{"compound": "WPdGe", "space_group": "P-62m", "system": "keeping the TiPdGe lattice", "method": "PBEsol", "density of states N(E) averaged over approximately EF ± 0.2 eV [states/eV per atom]": 0.771}
{"compound": "Zn2Sn2C3", "space_group": "R3m", "system": "keeping the Cd2Sn2C3 lattice", "method": "PBEsol", "density of states N(E) averaged over approximately EF ± 0.2 eV [states/eV per atom]": 0.167}
{"compound": "Rh3Cu3Al2", "space_group": "R-3m", "system": "at a pressure of 2 GPa", "method": "PBE", "density of states N(E) averaged over approximately EF ± 0.2 eV [states/eV per atom]": 0.737}
{"compound": "TaReMo2P4", "space_group": "Pmm2", "method": "r2SCAN", "density of states N(E) averaged over approximately EF ± 0.2 eV [states/eV per atom]": 0.343}
{"compound": "TiPtTe4", "space_group": "P2/m", "method": "rev-vdW-DF2", "density of states N(E) averaged over approximately EF ± 0.2 eV [states/eV per atom]": 0.615}
{"compound": "Fe3Ge", "space_group": "Pm-3m", "method": "LDA", "density of states N(E) averaged over approximately EF ± 0.2 eV [states/eV per atom]": 1.070, "average vF [10⁵ m/s]": 1.950, "spin polarization P close to the Fermi level [%]": -45.52, "maximum atom-resolved spin moment [μ_B]": 1.934, "measured": "ordered moment = 2.2 μB (for Fe, by magnetisation measurements)"}
{"compound": "La2CoHfO6", "space_group": "Fm-3m", "method": "r2SCAN", "remark": "not the ground state", "density of states N(E) averaged over approximately EF ± 0.2 eV [states/eV per atom]": 0.519, "spin polarization P close to the Fermi level [%]": -100, "maximum atom-resolved spin moment [μ_B]": 2.691}
{"compound": "Hf2Ge", "space_group": "I4/mcm", "system": "ε_biax = +1.5% in the (100) plane", "method": "PBEsol", "density of states N(E) averaged over approximately EF ± 0.2 eV [states/eV per atom]": 0.420, "E(ε) − E(0) [meV/atom]": 7.518, "average of the two in-plane principal stresses (tension taken as positive) [GPa]": 4.190}
{"compound": "MoReS4", "system": "sheet, uniaxial strain εyy = +1%, y in-plane and ⊥ shortest lattice vector", "method": "MS2", "density of states N(E) averaged over approximately EF ± 0.2 eV [states/eV per atom]": 0.546}
{"compound": "TaNb3C2N2", "space_group": "Pmm2", "system": "-2.25% equibiaxial strain in (100), other strain components zero", "method": "PBEsol", "remark": "doubtful: the k-mesh, or the interpolation on it, may be too coarse", "density of states N(E) averaged over approximately EF ± 0.2 eV [states/eV per atom]": 0.429}
{"compound": "WReSe4", "space_group": "Cm", "method": "PBEsol", "density of states N(E) averaged over approximately EF ± 0.2 eV [states/eV per atom]": 0.382}
{"compound": "WTiS3Se", "space_group": "P3m1", "method": "r2SCAN", "remark": "doubtful", "density of states N(E) averaged over approximately EF ± 0.2 eV [states/eV per atom]": 0.116}
{"compound": "Na2ScBiSb", "space_group": "P4/nmm", "method": "PBEsol", "density of states N(E) averaged over approximately EF ± 0.2 eV [states/eV per atom]": 0.911}
{"compound": "TiTaSi4", "space_group": "F222", "method": "LAK", "density of states N(E) averaged over approximately EF ± 0.2 eV [states/eV per atom]": 0.241}
{"compound": "Mo3Si (trimolybdenum silicide)", "space_group": "Pm-3n", "system": "keeping the Cr3Si lattice", "method": "WC", "density of states N(E) averaged over approximately EF ± 0.2 eV [states/eV per atom]": 0.391}
{"compound": "CsCl-type LaHg", "method": "PBE+D3", "density of states N(E) averaged over approximately EF ± 0.2 eV [states/eV per atom]": 1.408, "average vF [10⁵ m/s]": 3.385}
{"compound": "BaPd2CTe", "space_group": "P4mm", "system": "ε_biax = -3% in the (001) plane", "method": "rSCAN", "density of states N(E) averaged over approximately EF ± 0.2 eV [states/eV per atom]": 0.370}
{"compound": "Mn2PCl", "space_group": "P3m1", "system": "no spin", "method": "TPSS", "density of states N(E) averaged over approximately EF ± 0.2 eV [states/eV per atom]": 0.899, "average vF [10⁵ m/s]": 1.853}
{"compound": "Li3BIn", "space_group": "Pm-3m", "method": "PBE", "remark": "doubtful", "density of states N(E) averaged over approximately EF ± 0.2 eV [states/eV per atom]": 0.540}
{"compound": "FeCo7", "space_group": "Fmmm", "system": "ε_biax = -2% in the (010) plane", "method": "PBE", "density of states N(E) averaged over approximately EF ± 0.2 eV [states/eV per atom]": 1.074, "spin polarization P close to the Fermi level [%]": -71.41, "maximum atom-resolved spin moment [μ_B]": 2.640, "E(ε) − E(0) [meV/atom]": 7.656, "average of the two in-plane principal stresses (tension taken as positive) [GPa]": -5.539}
{"compound": "Co2PI", "space_group": "P-6m2", "system": "at 10 GPa", "method": "PBEsol", "density of states N(E) averaged over approximately EF ± 0.2 eV [states/eV per atom]": 0.711, "average vF [10⁵ m/s]": 3.244}
{"compound": "BiSbTe3", "space_group": "R3m", "system": "at a pressure of 2 GPa", "method": "rev-vdW-DF2", "remark": "doubtful: the k-mesh, or the interpolation on it, may be too coarse", "density of states N(E) averaged over approximately EF ± 0.2 eV [states/eV per atom]": 0.462}
{"compound": "YSc2B2N5", "space_group": "Immm", "method": "PBEsol", "density of states N(E) averaged over approximately EF ± 0.2 eV [states/eV per atom]": 0.174}
{"compound": "cubic Ti3Sb", "method": "PBE", "density of states N(E) averaged over approximately EF ± 0.2 eV [states/eV per atom]": 1.720}
{"compound": "WVS4", "system": "sheet, +1.5% biaxial strain in its plane", "method": "PBE", "density of states N(E) averaged over approximately EF ± 0.2 eV [states/eV per atom]": 0.481, "E(ε) − E(0) [meV/atom]": 5.750, "mean in-plane stress (σxx + σyy)/2 (negative in compression) [N/m]": 2.168}
{"compound": "HfZr", "space_group": "Cmmm", "system": "at a pressure of 3 GPa", "method": "RPBE", "density of states N(E) averaged over approximately EF ± 0.2 eV [states/eV per atom]": 1.620, "average vF [10⁵ m/s]": 3.558}
{"compound": "LuPb2VO6", "space_group": "P4/mmm", "method": "r2SCAN", "density of states N(E) averaged over approximately EF ± 0.2 eV [states/eV per atom]": 0.156}
{"compound": "FePt2Ni", "space_group": "P4/mmm", "method": "PBE", "density of states N(E) averaged over approximately EF ± 0.2 eV [states/eV per atom]": 0.812, "average vF [10⁵ m/s]": 3.601, "spin polarization P close to the Fermi level [%]": -54.46, "maximum atom-resolved spin moment [μ_B]": 3.144}
{"compound": "Au3CuSn4", "space_group": "P2/m", "system": "-1.6% biaxial strain in the (010) plane", "method": "PBE+D3", "density of states N(E) averaged over approximately EF ± 0.2 eV [states/eV per atom]": 0.332}
{"compound": "NbSiC2", "space_group": "R3m", "method": "PBE", "density of states N(E) averaged over approximately EF ± 0.2 eV [states/eV per atom]": 0.468, "average vF [10⁵ m/s]": 3.320}
{"compound": "δ-titanium mononitride", "method": "PBE", "density of states N(E) averaged over approximately EF ± 0.2 eV [states/eV per atom]": 0.427, "average vF [10⁵ m/s]": 6.990}
{"compound": "PtNiGeSi", "space_group": "Pm", "system": "at 5 GPa", "method": "PBEsol", "density of states N(E) averaged over approximately EF ± 0.2 eV [states/eV per atom]": 0.256}